When Ni2YLaO6 (P4/mmm) is calculated with PBE, the volume is 10.9 A^3/atom.
When ordered Ga1.5Al0.5NAs (P3m1) is calculated with PBE, the volume is 17.3 A^3/atom.
We ran PBEsol on Co3Pt3Fe2 (P4mm) and found that its volume is 12.5 A^3/atom.
When wurtzite InP (P63mc) is calculated with GFN1-xTB (tight binding), the volume is 26.7 A^3/atom. When InP (F-43m) is measured, the volume is 25.27 Å³/atom (diffraction).
We ran PBE on PdTiSi2 (Pmc21) and found that its volume is 15.0 A^3/atom.
When 3R-AgScO2 is calculated with PBE, the volume is 14.1 A^3/atom.
We ran LDA on 4H-Ge ((10-10) in-plane biaxial strain of +3%) and found that its volume is 22.9 A^3/atom. Experimentally, unstrained Ge (Fd-3m) has a volume of 22.63 Å³/atom (diffraction).
We ran PET-OMAD-S (machine-learned potential) on AlP (P-6m2) and found that its volume is 16.5 A^3/atom.
We ran PBE on SnHfCa2Te6 (P-3m1) (at 3 GPa) and found that its volume is 30.1 A^3/atom.
We ran MACE-MPA-0 (machine-learned potential) on K2LiMnF6 (Fm-3m) and found that its volume is 13.9 A^3/atom.
We ran GFN1-xTB (tight binding) on Al4GaIn2P7 (Imm2) and found that its volume is 22.8 A^3/atom.
We ran PBE on TiZnCSe (R3m) and found that its volume is 18.1 A^3/atom.
When wurtzite InN (P63mc) is calculated with PBE, the volume is 16.3 A^3/atom. In the lab, it shows a volume of 15.39 Å³/atom (diffraction).
We ran PBE on GaSb (R-3m) and found that its volume is 30.9 A^3/atom.
We ran PBE on La2PN (P4/mmm) and found that its volume is 23.5 A^3/atom.
We ran PBEsol on ordered Ba0.5Sr0.5ZrO3 (Amm2) ((001) in-plane biaxial strain of +1.2%) and found that its volume is 14.6 A^3/atom.